Calculated properties

- Ga2AlAs3 (space group Cm), neutral As vacancy (next to 1 Al and 3 Ga), 30-atom cell, from the pure elements: PET-OMAD-S (machine-learned potential) defect formation energy 3.1 eV
- Y2O3 (space group R-3c): r²SCAN bulk modulus 148 GPa [experimental value: Y2O3 (Ia-3): bulk modulus 148.9 GPa (polycrystal, 99.7% dense, ultrasonic)]